Relaxed structures from a DFT study of Bi on Se's site in GeSe2 (I-42d)

They can include metastable forms and reference structures, such as a clean host or a free molecule. Learned potentials proposed many of the starting structures, and made any amorphous part.

A periodic cell (BiGe16Se31, charge -1), relaxed in r2SCAN+rVV10 with forces of up to 0.12 eV/Å left:
48
Lattice="-11.5864 0 0 0 -11.5864 0 -5.7932 -5.7932 9.6418" pbc="T T T"
Ge -11.589 -6.01 0.134
Bi -9.747 -9.91 1.051
Se -1.424 -1.511 1.1
Se -4.39 -10.137 1.165
Se -7.205 -7.176 1.195
Se -10.161 -4.412 1.205
Se -4.331 -4.308 1.172
Se -7.253 -1.442 1.179
Se -1.552 -7.155 1.461
Ge -5.785 -8.645 2.386
Ge -11.595 -2.914 2.364
Ge -5.781 -2.88 2.377
Ge -11.618 -8.673 2.504
Se -10.154 -13.017 3.554
Se -4.35 -13.021 3.584
Se -7.222 -10.068 3.638
Se -4.344 -7.214 3.557
Se -13.035 -4.297 3.632
Se -7.246 -4.316 3.576
Se -13.061 -10.143 3.669
Se -10.204 -7.197 3.808
Ge -8.692 -14.452 4.774
Ge -14.468 -14.423 4.834
Ge -2.971 -8.721 4.797
Ge -8.689 -8.641 4.871
Se -13.074 -7.25 5.937
Se -7.229 -13.054 6.001
Se -10.072 -10.174 6.045
Se -4.442 -10.101 5.955
Se -10.127 -4.286 6.007
Se -4.346 -4.339 5.962
Se -13.12 -12.973 6.068
Se -7.248 -7.239 6.099
Ge -14.529 -5.849 7.139
Ge -8.704 -5.742 7.235
Ge -8.644 -11.623 7.251
Ge -14.691 -11.599 7.351
Se -13.029 -15.977 8.313
Se -15.973 -7.311 8.285
Se -7.226 -15.956 8.437
Se -13.006 -10.115 8.364
Se -10.167 -7.225 8.397
Se -10.12 -13.024 8.454
Se -7.096 -10.299 8.455
Se -15.874 -13.375 8.798
Ge -11.582 -11.52 9.582
Ge -17.305 -5.818 9.605
Ge -11.61 -5.802 9.603

A periodic cell (BiGe16Se31, charge +1), relaxed in r2SCAN+rVV10:
48
Lattice="-11.5864 0 0 0 -11.5864 0 -5.7932 -5.7932 9.6418" pbc="T T T"
Ge -5.882 -11.499 0.093
Se -1.569 -1.494 1.102
Se -1.31 -7.317 1.179
Se -7.211 -7.177 1.23
Se -10.186 -4.299 1.179
Se -4.318 -4.346 1.181
Se -7.212 -1.571 1.162
Se -4.389 -10.101 1.25
Bi -9.526 -10.84 1.569
Ge -11.337 -8.717 2.342
Ge -11.738 -2.93 2.317
Ge -5.742 -2.952 2.438
Ge -5.748 -8.566 2.454
Se -4.329 -13.061 3.62
Se -10.348 -12.988 3.61
Se -12.933 -10.066 3.556
Se -4.247 -7.18 3.619
Se -13.056 -4.382 3.624
Se -7.31 -4.32 3.584
Se -10.165 -7.127 3.682
Se -7.168 -9.962 3.757
Ge -8.683 -14.382 4.76
Ge -14.381 -8.666 4.784
Ge -14.49 -2.93 4.841
Ge -8.74 -8.539 4.897
Se -7.249 -12.944 5.942
Se -4.238 -10.184 5.916
Se -10.148 -10.098 6.015
Se -4.401 -4.346 6.013
Se -10.142 -4.208 6.002
Se -13.011 -13.136 6.07
Se -13.01 -7.171 6.053
Se -7.299 -7.158 6.128
Ge -14.427 -11.605 7.197
Ge -8.697 -11.551 7.21
Ge -14.648 -5.905 7.192
Ge -8.708 -5.624 7.258
Se -16.115 -7.445 8.161
Se -15.921 -13.007 8.398
Se -10.108 -13.02 8.43
Se -13.017 -10.14 8.404
Se -7.229 -10.133 8.396
Se -10.277 -7.034 8.376
Se -7.194 -15.916 8.523
Se -13.499 -15.981 8.771
Ge -11.559 -11.565 9.606
Ge -5.789 -11.579 9.6
Ge -5.776 -5.956 9.567

A periodic cell (BiGe16Se31, atomic moments summing to 0.7 μB), relaxed in r2SCAN+rVV10 with forces of up to 0.11 eV/Å left:
48
Lattice="-11.5864 0 0 0 -11.5864 0 -5.7932 -5.7932 9.6418" pbc="T T T"
Se -1.483 -1.499 1.114
Se -4.396 -10.136 1.227
Se -7.241 -7.225 1.219
Se -1.401 -7.23 1.241
Se -4.374 -4.356 1.207
Se -10.162 -4.331 1.187
Se -7.25 -1.484 1.166
Bi -9.623 -10.354 1.402
Ge -11.468 -8.641 2.427
Ge -5.781 -8.633 2.436
Ge -11.65 -2.903 2.362
Ge -5.807 -2.908 2.414
Se -10.219 -13.04 3.61
Se -4.352 -13.048 3.593
Se -13.016 -10.08 3.57
Se -4.309 -7.228 3.621
Se -13.056 -4.351 3.603
Se -7.273 -4.334 3.611
Se -7.206 -10.021 3.743
Se -10.181 -7.127 3.767
Ge -8.713 -14.455 4.801
Ge -14.466 -8.717 4.805
Ge -2.907 -2.903 4.805
Ge -8.726 -8.574 4.911
Se -13.04 -13.054 6.01
Se -7.27 -13.01 5.989
Se -4.327 -10.183 5.994
Se -10.141 -10.118 6.039
Se -13.035 -7.246 5.99
Se -4.355 -4.341 6.002
Se -7.263 -7.188 6.117
Se -10.144 -4.274 6.055
Ge -14.48 -11.615 7.216
Ge -8.701 -11.581 7.226
Ge -14.535 -5.861 7.169
Ge -8.701 -5.7 7.275
Se -16.022 -7.326 8.242
Se -13.094 -15.971 8.395
Se -15.945 -13.041 8.426
Se -10.141 -13.028 8.44
Se -13.053 -10.158 8.422
Se -7.237 -10.159 8.416
Se -10.161 -7.182 8.433
Se -7.226 -15.922 8.488
Ge -11.618 -17.363 9.641
Ge -11.597 -11.584 9.624
Ge -5.796 -11.589 9.638
Ge -17.334 -5.841 9.612

A periodic cell (BiGe16Se31, charge +3), relaxed in r2SCAN+rVV10 with forces of up to 0.11 eV/Å left:
48
Lattice="-11.5864 0 0 0 -11.5864 0 -5.7932 -5.7932 9.6418" pbc="T T T"
Ge -0.113 -5.819 0.036
Ge -5.655 -5.744 0.039
Ge -0.5 -11.131 0.233
Se -6.915 -1.593 0.914
Se -1.746 -1.395 1.071
Se -1.6 -7.257 1.228
Se -10.31 -4.292 1.216
Se -4.204 -4.29 1.238
Se -4.148 -10.12 1.286
Se -7.053 -7.196 1.311
Bi -8.732 -11.126 1.648
Ge -12.018 -9.159 2.014
Ge -11.817 -2.797 2.264
Ge -5.572 -8.624 2.477
Se -9.774 -8.342 2.531
Ge -5.655 -2.938 2.516
Se -7.395 -4.25 3.423
Se -10.342 -12.895 3.522
Se -13.091 -4.243 3.632
Se -4.401 -12.984 3.766
Se -13.124 -10.181 3.841
Se -6.884 -10.238 3.787
Se -4.249 -7.165 3.764
Ge -8.769 -14.38 4.678
Ge -8.714 -8.879 4.686
Ge -14.509 -14.433 4.921
Ge -14.475 -8.611 5.038
Se -7.377 -7.169 5.629
Se -10.263 -4.314 5.733
Se -7.33 -12.93 5.864
Se -10.219 -10.118 5.99
Se -4.407 -4.276 6.122
Se -13.068 -13.066 6.19
Se -4.323 -10.028 6.289
Se -13.09 -7.168 6.347
Ge -8.75 -5.709 6.921
Ge -8.754 -11.578 7.201
Ge -14.492 -11.596 7.397
Ge -14.558 -5.625 7.398
Se -7.406 -15.773 8.136
Se -10.129 -7.125 8.208
Se -10.18 -13.038 8.373
Se -7.299 -10.165 8.405
Se -15.992 -13.047 8.545
Se -13.019 -10.159 8.575
Se -13.121 -15.789 8.783
Se -16.019 -6.714 9.009
Ge -11.332 -17.238 9.58

A periodic cell (BiGe16Se31, charge +2, atomic moments summing to 0.7 μB), relaxed in r2SCAN+rVV10 with forces of up to 0.14 eV/Å left:
48
Lattice="-11.5864 0 0 0 -11.5864 0 -5.7932 -5.7932 9.6418" pbc="T T T"
Ge -5.684 -5.745 0.047
Ge -0.164 -5.763 0.093
Ge -0.139 -11.254 0.19
Se -6.982 -1.573 0.968
Se -1.614 -1.34 1.089
Se -4.175 -10.098 1.21
Se -10.289 -4.279 1.245
Se -4.231 -4.292 1.246
Se -7.091 -7.202 1.284
Bi -8.973 -11.028 1.547
Se -1.671 -7 1.451
Ge -12.143 -9.057 1.948
Ge -11.768 -2.768 2.306
Ge -5.636 -8.67 2.429
Ge -5.671 -2.902 2.498
Se -9.836 -8.324 2.586
Se -7.342 -4.254 3.483
Se -10.295 -12.873 3.568
Se -4.365 -12.965 3.716
Se -6.975 -10.268 3.7
Se -13.047 -4.186 3.691
Se -13.164 -10.185 3.79
Se -4.312 -7.255 3.763
Ge -8.723 -14.368 4.71
Ge -8.725 -8.859 4.674
Ge -14.519 -14.404 4.936
Ge -14.475 -8.67 5.023
Se -7.362 -7.201 5.687
Se -10.18 -4.313 5.807
Se -7.302 -12.93 5.926
Se -10.214 -10.127 5.975
Se -13.003 -7.155 6.125
Se -4.365 -4.306 6.109
Se -13.114 -13.016 6.224
Se -4.366 -9.993 6.333
Ge -8.684 -5.718 7.012
Ge -8.739 -11.541 7.213
Ge -14.522 -5.765 7.296
Ge -14.559 -11.582 7.436
Se -7.27 -15.856 8.232
Se -10.128 -7.123 8.252
Se -10.146 -13.004 8.4
Se -7.296 -10.107 8.402
Se -16.077 -13.026 8.581
Se -13.058 -10.152 8.594
Se -13.182 -15.864 8.715
Se -15.923 -7.078 8.668
Ge -11.398 -17.268 9.598

A periodic cell (BiGe16Se31, charge +3), relaxed in r2SCAN+rVV10 with forces of up to 0.12 eV/Å left:
48
Lattice="-11.5864 0 0 0 -11.5864 0 -5.7932 -5.7932 9.6418" pbc="T T T"
Ge -0.172 -5.901 0.129
Ge -0.436 -11.16 0.352
Bi -8.743 -9.186 0.754
Se -1.599 -1.499 1.069
Se -4.142 -10.098 1.153
Se -10.279 -4.404 1.206
Se -4.257 -4.383 1.225
Se -7.059 -1.434 1.16
Se -1.705 -7.321 1.258
Se -6.975 -7.103 1.497
Ge -12.059 -9.169 2.15
Ge -11.703 -2.882 2.349
Ge -5.69 -2.903 2.42
Ge -5.557 -8.793 2.498
Se -10.23 -7.744 3.041
Se -7.322 -10.259 3.301
Se -10.27 -13.013 3.538
Se -7.283 -4.289 3.482
Se -13.096 -4.333 3.618
Se -4.368 -13.014 3.693
Se -4.319 -7.318 3.837
Se -13.211 -10.298 3.861
Ge -8.766 -8.835 4.656
Ge -8.776 -2.89 4.68
Ge -2.931 -14.482 4.836
Ge -14.527 -8.758 5.088
Se -10.177 -4.54 5.71
Se -7.302 -7.325 5.753
Se -7.344 -13.065 5.932
Se -10.185 -10.195 5.945
Se -4.389 -4.337 6.069
Se -13.085 -13.122 6.16
Se -4.419 -10.154 6.321
Se -13.148 -7.319 6.384
Ge -8.711 -5.871 7.017
Ge -8.74 -11.628 7.173
Ge -14.509 -11.669 7.362
Ge -14.492 -5.613 7.355
Se -7.369 -15.887 8.211
Se -12.693 -15.818 8.297
Se -10.091 -7.282 8.326
Se -10.209 -13.061 8.352
Se -7.259 -10.253 8.414
Se -16.078 -13.178 8.504
Se -13.15 -10.177 8.6
Se -15.589 -6.193 9.47
Ge -11.485 -11.517 9.573
Ge -11.368 -5.815 9.638

A periodic cell (BiGe16Se31, charge +3), relaxed in r2SCAN+rVV10:
48
Lattice="-11.5864 0 0 0 -11.5864 0 -5.7932 -5.7932 9.6418" pbc="T T T"
Ge -5.677 -5.802 0.024
Ge -0.338 -11.1 0.274
Se -6.919 -1.592 0.92
Se -1.627 -1.347 1.123
Se -1.488 -7.306 1.151
Se -10.231 -4.292 1.176
Se -4.239 -4.298 1.206
Se -4.151 -10.14 1.305
Se -7.097 -7.227 1.287
Bi -8.729 -11.227 1.605
Ge -11.792 -9.05 2.13
Ge -11.722 -2.81 2.255
Ge -5.605 -8.637 2.451
Ge -5.645 -2.979 2.549
Se -9.987 -7.747 3.019
Se -10.222 -12.928 3.529
Se -7.332 -4.319 3.486
Se -13.012 -4.255 3.6
Se -4.356 -12.998 3.721
Se -13.108 -10.188 3.739
Se -4.246 -7.191 3.715
Se -6.948 -10.211 3.751
Ge -8.674 -14.414 4.734
Ge -8.708 -8.812 4.732
Ge -14.458 -14.451 4.871
Ge -14.408 -8.609 4.962
Se -7.277 -7.224 5.781
Se -10.159 -4.352 5.783
Se -7.259 -12.947 5.915
Se -10.171 -10.145 5.999
Se -13.022 -13.065 6.118
Se -4.33 -4.295 6.097
Se -4.256 -10 6.235
Se -13.011 -7.161 6.25
Ge -8.647 -5.724 7.016
Ge -8.71 -11.583 7.217
Ge -14.443 -11.589 7.328
Ge -14.489 -5.671 7.35
Se -7.361 -15.748 8.25
Se -10.07 -7.143 8.262
Se -10.106 -13.057 8.414
Se -7.247 -10.155 8.405
Se -15.927 -13.042 8.479
Se -12.955 -10.173 8.51
Se -13.089 -15.812 8.729
Se -15.956 -6.785 8.947
Ge -11.311 -17.229 9.559
Ge -5.825 -11.605 9.63

A periodic cell (BiGe16Se31, atomic moments summing to 0.7 μB), relaxed in r2SCAN+rVV10:
48
Lattice="-11.5864 0 0 0 -11.5864 0 -5.7932 -5.7932 9.6418" pbc="T T T"
Ge -5.848 -11.558 0.005
Ge -5.835 -5.769 0.012
Ge -0.04 -5.771 0.02
Se -1.473 -1.449 1.109
Se -4.429 -10.115 1.235
Se -7.281 -7.2 1.249
Se -10.184 -4.31 1.204
Se -4.399 -4.332 1.228
Se -7.283 -1.464 1.166
Se -1.433 -7.206 1.267
Bi -9.629 -10.271 1.351
Ge -11.506 -8.637 2.443
Ge -11.658 -2.863 2.369
Ge -5.833 -2.876 2.423
Ge -5.824 -8.627 2.451
Se -10.232 -12.993 3.613
Se -4.381 -13.011 3.601
Se -13.047 -10.082 3.576
Se -4.345 -7.229 3.633
Se -13.078 -4.311 3.598
Se -7.304 -4.292 3.625
Se -7.25 -10.018 3.754
Se -10.223 -7.114 3.782
Ge -2.931 -14.456 4.805
Ge -8.745 -14.416 4.815
Ge -2.909 -8.715 4.814
Ge -8.762 -8.56 4.92
Se -13.069 -13.037 6.031
Se -7.3 -12.981 6.014
Se -4.358 -10.167 6.018
Se -13.056 -7.231 5.978
Se -4.372 -4.321 5.994
Se -10.17 -10.101 6.062
Se -7.294 -7.174 6.119
Se -10.176 -4.253 6.054
Ge -14.51 -11.603 7.237
Ge -14.555 -5.848 7.156
Ge -8.734 -11.558 7.258
Ge -8.725 -5.673 7.273
Se -16.05 -7.307 8.226
Se -13.116 -15.962 8.391
Se -15.986 -13.021 8.445
Se -13.084 -10.144 8.445
Se -7.275 -10.125 8.448
Se -10.172 -7.158 8.445
Se -7.247 -15.889 8.478
Se -10.172 -13.008 8.469
Ge -17.329 -5.797 9.592

A periodic cell (BiGe16Se31, charge -1), relaxed in r2SCAN+rVV10:
48
Lattice="-11.5864 0 0 0 -11.5864 0 -5.7932 -5.7932 9.6418" pbc="T T T"
Ge -5.628 -5.846 0.095
Ge -0.091 -5.742 0.083
Se -1.743 -1.547 0.75
Se -4.184 -10.135 1.194
Se -4.135 -4.354 1.169
Se -10.277 -4.172 1.222
Se -7.064 -1.497 1.211
Se -7.108 -7.257 1.308
Se -1.404 -7.228 1.327
Bi -11.977 -10.648 1.55
Ge -11.853 -2.669 2.215
Se -9.876 -8.723 2.439
Ge -5.601 -2.946 2.412
Ge -5.69 -8.77 2.471
Se -10.711 -12.455 3.202
Ge -11.686 -7.237 3.482
Se -4.226 -12.949 3.563
Se -13.056 -4.14 3.648
Se -6.848 -10.427 3.734
Se -4.418 -7.211 3.747
Se -6.924 -4.376 3.681
Se -12.803 -9.461 4.157
Ge -8.783 -2.842 4.306
Ge -8.728 -9.186 4.48
Ge -14.475 -14.338 4.908
Ge -3.152 -8.571 5.171
Se -7.692 -7.281 5.41
Se -10.25 -4.317 5.666
Se -7.29 -13.228 5.936
Se -10.134 -10.319 6.009
Se -13.007 -12.956 6.144
Se -4.372 -4.143 6.133
Se -4.424 -10.242 6.234
Se -13.445 -7.235 6.625
Ge -8.993 -5.847 6.837
Ge -8.641 -11.79 7.143
Ge -14.444 -11.577 7.421
Ge -14.54 -5.347 7.586
Se -7.137 -4.899 7.923
Se -10.29 -7.298 8.233
Se -7.296 -10.245 8.325
Ge -6.074 -7.169 8.253
Se -12.73 -15.71 8.48
Se -10.092 -13.123 8.457
Se -15.922 -12.979 8.63
Se -12.951 -10.185 8.617
Se -15.697 -6.067 9.514
Ge -11.472 -5.794 9.625

A periodic cell (BiGe16Se31, charge -1), relaxed in r2SCAN+rVV10 with forces of up to 0.11 eV/Å left:
48
Lattice="-11.5864 0 0 0 -11.5864 0 -5.7932 -5.7932 9.6418" pbc="T T T"
Ge -5.796 -5.791 0.003
Ge -11.611 -5.815 0.076
Se -1.481 -1.518 1.031
Se -4.388 -10.15 1.2
Se -7.252 -7.243 1.198
Se -4.348 -4.371 1.227
Se -10.159 -4.337 1.227
Se -7.241 -1.473 1.169
Bi -9.702 -10.23 1.314
Se -1.464 -7.192 1.33
Ge -11.589 -2.78 2.339
Ge -11.53 -8.681 2.45
Ge -5.804 -8.675 2.408
Ge -5.805 -2.913 2.405
Se -10.067 -12.888 3.433
Se -4.34 -13.037 3.571
Se -13.059 -10.114 3.617
Se -4.362 -7.26 3.619
Se -7.253 -4.316 3.62
Se -12.963 -4.235 3.626
Se -7.219 -10.066 3.714
Se -10.2 -7.183 3.79
Ge -8.766 -14.441 4.788
Ge -2.894 -14.448 4.808
Ge -2.934 -8.739 4.818
Ge -8.719 -8.62 4.906
Se -13.061 -7.252 5.949
Se -7.252 -13.045 6.014
Se -4.386 -10.177 6.037
Se -4.336 -4.329 5.977
Se -13.061 -13.022 6.053
Se -10.125 -10.154 6.057
Se -7.254 -7.233 6.111
Se -10.156 -4.316 6.055
Ge -8.675 -11.614 7.234
Ge -14.506 -5.835 7.158
Ge -14.527 -11.596 7.262
Ge -8.708 -5.74 7.261
Se -13.008 -15.988 8.337
Se -15.983 -7.276 8.263
Se -10.149 -13.032 8.445
Se -13.047 -10.154 8.443
Se -10.155 -7.25 8.425
Se -7.235 -15.942 8.455
Se -15.945 -13.054 8.499
Se -7.25 -10.188 8.469
Ge -17.326 -5.795 9.619
Ge -11.593 -5.819 9.61

A periodic cell (BiGe16Se31, atomic moments summing to 0.7 μB), relaxed in r2SCAN+rVV10 with forces of up to 0.13 eV/Å left:
48
Lattice="-11.5864 0 0 0 -11.5864 0 -5.7932 -5.7932 9.6418" pbc="T T T"
Ge -5.82 -5.792 0.01
Ge -0.027 -5.774 0.03
Se -1.425 -1.511 1.098
Bi -9.635 -10.189 1.231
Se -4.416 -10.149 1.206
Se -7.279 -7.234 1.221
Se -1.451 -7.224 1.229
Se -4.39 -4.356 1.234
Se -7.273 -1.481 1.157
Se -10.129 -4.384 1.254
Ge -5.816 -8.669 2.424
Ge -11.524 -8.646 2.414
Ge -11.591 -2.889 2.375
Ge -5.818 -2.882 2.416
Se -10.162 -13.004 3.58
Se -4.352 -13.022 3.586
Se -12.99 -10.112 3.602
Se -4.314 -7.261 3.578
Se -13.029 -4.305 3.626
Se -7.262 -4.296 3.645
Se -10.166 -7.158 3.725
Se -7.195 -10.079 3.751
Ge -2.914 -14.467 4.806
Ge -8.723 -14.433 4.829
Ge -2.915 -8.756 4.79
Ge -8.735 -8.625 4.878
Se -13.051 -13.052 6.043
Se -7.274 -13.015 6.046
Se -4.347 -10.217 5.995
Se -10.146 -10.139 6.046
Se -13.051 -7.309 5.981
Se -4.339 -4.36 5.987
Se -10.165 -4.279 6.045
Se -7.279 -7.203 6.064
Ge -14.509 -5.873 7.148
Ge -14.499 -11.614 7.244
Ge -8.714 -5.731 7.24
Ge -8.702 -11.563 7.265
Se -13.034 -15.997 8.337
Se -15.981 -7.332 8.255
Se -7.225 -15.957 8.441
Se -15.981 -13.028 8.443
Se -13.053 -10.156 8.428
Se -7.248 -10.118 8.449
Se -10.119 -7.222 8.45
Se -10.133 -13.017 8.481
Ge -17.308 -5.841 9.583
Ge -11.611 -5.819 9.619

A periodic cell (BiGe32Se63, charge -1), relaxed in r2SCAN+rVV10:
96
Lattice="0 -11.5864 -9.6418 -11.5864 0 -9.6418 11.5864 0 -9.6418" pbc="T T T"
Ge -0.1 -8.702 -26.278
Se -1.499 -10.198 -25.088
Ge -2.973 -8.741 -23.971
Ge 2.878 -8.631 -23.997
Se -4.387 -10.203 -22.764
Se 1.481 -10.136 -22.815
Se -1.535 -7.262 -22.809
Ge 8.638 -11.581 -21.716
Ge 2.931 -5.777 -21.642
Se -7.282 -10.167 -20.56
Se -4.407 -7.187 -20.453
Se 1.454 -7.205 -20.463
Se -1.47 -4.34 -20.508
Se -1.434 -10.208 -20.434
Se 4.347 -10.162 -20.429
Ge -5.806 -11.555 -19.3
Ge -0.025 -5.77 -19.288
Bi -9.784 -9.879 -18.173
Se -1.476 -1.424 -18.22
Se 1.452 -10.155 -18.063
Se -4.393 -10.094 -18.084
Se 7.267 -10.143 -18.055
Se -1.444 -7.259 -18.11
Se 4.398 -7.238 -18.06
Se -4.372 -4.365 -18.085
Se 1.406 -4.31 -18.098
Se -7.251 -7.172 -18.038
Ge -0.039 -2.804 -16.959
Ge 0.006 -8.689 -16.885
Ge -5.803 -8.619 -16.865
Ge -5.752 -2.904 -16.852
Ge 5.8 -8.724 -16.844
Se 1.416 -1.279 -15.881
Se -1.467 -10.151 -15.731
Se 4.311 -10.127 -15.678
Se -4.31 -7.237 -15.661
Se 1.435 -7.249 -15.679
Se -1.437 -4.288 -15.74
Se 4.307 -4.239 -15.727
Se -7.264 -10.044 -15.632
Se 7.186 -7.303 -15.556
Se -7.181 -4.364 -15.646
Se -4.32 -1.474 -15.61
Se -10.276 -7.205 -15.378
Ge 2.859 -2.728 -14.586
Ge -2.886 -8.723 -14.484
Ge -8.642 -2.93 -14.47
Ge 2.937 -8.627 -14.442
Ge -2.859 -2.924 -14.436
Se 1.428 -4.088 -13.404
Se 4.364 -1.348 -13.363
Se 1.469 -10.155 -13.343
Se -4.374 -10.139 -13.31
Se -1.424 -7.284 -13.301
Se 4.219 -7.095 -13.254
Se 7.209 -4.316 -13.27
Se -7.212 -1.447 -13.306
Se -7.211 -7.24 -13.172
Se -4.265 -4.373 -13.187
Se -10.08 -4.34 -13.227
Se -1.425 -1.547 -13.145
Ge -2.821 -5.861 -12.03
Ge 2.553 -5.786 -11.955
Ge 8.619 -5.769 -12.026
Ge -2.875 -0.056 -12.002
Ge 2.937 -0.024 -12.028
Se 4.325 -4.312 -10.983
Se -10.205 -1.502 -11.026
Se -1.472 -10.157 -10.926
Se 7.18 -1.446 -10.891
Se -4.303 -7.272 -10.832
Se -1.193 -4.632 -10.83
Se -7.194 -4.355 -10.8
Se -4.357 -1.451 -10.791
Se 1.494 -1.483 -10.829
Se 1.388 -7.824 -10.386
Ge 0.033 -11.576 -9.739
Ge 5.694 -5.696 -9.703
Ge -5.735 -5.814 -9.627
Ge 0.046 -0.057 -9.613
Ge 5.815 -0.006 -9.603
Ge -0.031 -6.166 -9.414
Se -7.229 -1.423 -8.464
Se 1.436 -4.54 -8.423
Se -4.303 -4.351 -8.438
Se -1.384 -1.542 -8.44
Se 4.384 -1.429 -8.362
Se -1.619 -7.205 -8.035
Ge -5.772 -2.886 -7.276
Ge 0.034 -3.03 -7.247
Se 1.469 -1.551 -6.07
Se -4.322 -1.45 -6.076
Se -1.458 -4.369 -5.978
Ge -2.909 -2.893 -4.83
Se -1.495 -1.43 -3.634
Ge 2.862 -0.053 -2.5

A periodic cell (BiGe32Se63, charge +1), relaxed in r2SCAN+rVV10:
96
Lattice="0 -11.5864 -9.6418 -11.5864 0 -9.6418 11.5864 0 -9.6418" pbc="T T T"
Se -1.398 -10.117 -25.332
Se -4.341 -10.115 -22.931
Se 1.472 -10.092 -22.9
Se -1.452 -7.241 -22.903
Ge -2.942 -11.531 -21.666
Ge 2.881 -11.547 -21.667
Se -1.484 -10.119 -20.453
Se 4.338 -10.125 -20.465
Se -4.371 -7.222 -20.499
Se 1.47 -7.192 -20.468
Se -1.471 -4.354 -20.518
Se -7.737 -10.194 -20.131
Ge -0.018 -11.566 -19.274
Ge 5.793 -11.577 -19.283
Ge -0.017 -5.772 -19.297
Ge 5.811 -5.785 -19.251
Ge -0.001 -0.203 -19.333
Ge -5.9 -11.513 -19.198
Se -1.582 -1.556 -18.173
Se -4.408 -10.094 -18.057
Se 1.427 -10.115 -18.085
Se 7.237 -10.141 -18.076
Se -1.444 -7.208 -18.074
Se -4.346 -4.328 -18.089
Se -7.234 -7.175 -18.046
Se 4.364 -7.217 -18.045
Se 1.386 -4.312 -18.046
Bi -9.552 -10.876 -17.667
Ge -0.008 -8.668 -16.875
Ge 5.804 -8.688 -16.866
Ge -0.163 -2.936 -16.915
Ge -11.348 -8.772 -16.848
Ge -5.757 -8.565 -16.836
Ge 5.826 -2.946 -16.83
Se -1.483 -10.096 -15.687
Se 4.346 -10.13 -15.672
Se 1.442 -7.246 -15.651
Se 7.267 -7.249 -15.687
Se 4.254 -4.307 -15.689
Se -10.134 -7.169 -15.555
Se -4.295 -7.16 -15.64
Se -7.207 -4.309 -15.643
Se -1.488 -4.347 -15.572
Se -4.348 -1.442 -15.65
Se 1.203 -1.396 -15.607
Se -7.155 -9.996 -15.542
Ge 2.898 -8.697 -14.465
Ge 8.724 -8.689 -14.494
Ge 8.678 -2.9 -14.465
Ge 2.891 -2.812 -14.478
Ge -8.668 -8.561 -14.354
Ge -2.877 -8.645 -14.438
Ge -2.956 -2.889 -14.401
Se 1.406 -10.109 -13.267
Se 4.347 -7.258 -13.257
Se -10.082 -4.372 -13.299
Se 1.463 -4.287 -13.281
Se 7.237 -4.341 -13.262
Se 4.324 -1.363 -13.3
Se -4.323 -10.08 -13.23
Se -1.443 -7.211 -13.218
Se -4.367 -4.34 -13.173
Se -1.524 -1.47 -13.151
Se -7.258 -1.38 -13.248
Se -7.18 -7.209 -13.134
Ge -2.895 -11.569 -12.057
Ge 2.922 -5.768 -12.087
Ge 8.678 -5.805 -12.076
Ge -2.888 -5.779 -11.997
Ge -8.655 -5.745 -12.003
Se -10.33 -1.656 -11.122
Se 1.442 -7.191 -10.896
Se 4.336 -4.32 -10.862
Se 1.424 -1.415 -10.858
Se 7.204 -1.422 -10.899
Se -4.521 -1.313 -10.871
Se -1.409 -10.215 -10.798
Se -4.315 -7.229 -10.787
Se -1.441 -4.354 -10.779
Se -7.231 -4.313 -10.775
Ge 5.795 -5.753 -9.665
Ge 0.028 -5.792 -9.602
Se -7.231 -1.565 -8.462
Se -1.278 -7.362 -8.413
Se -4.318 -4.352 -8.405
Se 1.461 -4.317 -8.428
Se -1.447 -1.433 -8.425
Se 4.357 -1.446 -8.441
Ge -0.002 -2.89 -7.23
Ge 5.806 -2.88 -7.235
Se -1.453 -4.33 -6.032
Se -4.383 -1.457 -5.999
Se 1.447 -1.449 -6.026
Ge 2.917 -2.87 -4.827
Se -1.483 -1.429 -3.654
Ge 2.718 -0.101 -2.442
